{"formula": "L10 NiFe", "xc": "DFT-PBEsol", "magnetization M [μB/atom]": 1.63, "experiment": "NiFe (alloy, Fm-3m): saturation moment per atom = 1.64 μB (magnetic induction)"}